We ran PET-MAD-S 1.6 (machine-learned potential) on Mg₂Zn₂SSe₃ (P3m1, no. 156) (-0.5% isotropic strain within the (0001) plane) and found that its volume is 23.5 Å³ per atom.

When VNb₂CN₂ (P-6m2, no. 187) is calculated with PBEsol, the volume is 10.1 Å³ per atom.

When Pb₃ZrNb₂O₉ (P4mm, no. 99) (-0.8% axial strain in the [001] direction) is calculated with MACE-MPA-0 (machine-learned potential), the energy relative to the unstrained cell is 0.383 meV/atom and the uniaxial stress, positive in tension is -1.100 GPa.

When ordered Cd₀.₅Zn₀.₅O (Pmc2₁, no. 26) (+2.25% isotropic strain within the (010) plane) is calculated with PET-OMat-S (machine-learned potential), the lowest optical phonon at the zone centre (negative if imaginary) is 58.92 cm⁻¹.

We ran LDA on MgCd2STe2 (Imm2) (+1% biaxial strain in the (100) plane) and found that its calculated band gap is 0.91 eV.

When ordered Ba₀.₅Sr₀.₅O (P4/mmm, no. 123) is calculated with MACE-MPA-0 (machine-learned potential), the lowest optical phonon at the zone centre (negative if imaginary) is 38.68 cm⁻¹.

We ran PBEsol on Cu₃Au₃Sn₂ (P-6m2, no. 187) (+1.6% isotropic strain within the (10-10) plane) and found that its volume is 16.6 Å³ per atom.

When Cu₂In₂S₃Se (C2, no. 5) (-0.5% axial strain in the [010] direction) is calculated with PBEsol (remark: without LO-TO splitting), the highest zone-center phonon is 312 cm⁻¹.

When K5NaSe3 (P-62m) (at 6 GPa) is calculated with PET-MAD-S 1.6 (machine-learned potential), the volume is 27.3 Å³ per atom.

When TaMo₃S₇Te (Cm, no. 8) (-0.5% isotropic strain within the (100) plane) is calculated with r2SCAN+D3(BJ), the lattice constant a is 25.74 Å, the lattice constant b is 3.242 Å, the lattice constant c is 5.604 Å, the density is 5.973 g/cm³, the mean distance to the nearest neighbour is 2.433 Å and the shortest distance from S to its first shell of neighbours is 2.391 Å.

When Zn₅HgSe₂Te₄ (P3m1, no. 156) is calculated with PET-MAD-S 1.6 (machine-learned potential), the elastic constant C44 is 19.10 GPa, the Poisson's ratio (Hill average) is 0.297, the longitudinal speed of sound in a polycrystal is 3.614 km/s, the transverse speed of sound in a polycrystal is 1.941 km/s and the elastic Debye temperature is 213.3 K.

We ran PBE on Ca2Si2Se3Te3 (Cm) (on the lattice of Ca2Ge2Se3Te3) and found that its density of states within about 0.2 eV of the Fermi level is 0.229 states/eV per atom.

When Mn3Ru3In2C2 (P4mm) is calculated with MACE-MPA-0 (machine-learned potential), the bulk modulus is 172 GPa.

When KPdNiF₅ (Imma, no. 74) is calculated with PBE+U, the volume is 15.2 Å³ per atom.

When MgSiP2 (R-3m) is calculated with PBE, the volume is 17.0 Å³ per atom. In the lab, MgSiP2 (I-42d) shows a volume of 20.65 Å³/atom (diffraction).

When In2Ga2AlAs5 (R3m) (-2% uniaxial strain along [1-100]) is calculated with PBE, the volume is 25.8 Å³ per atom.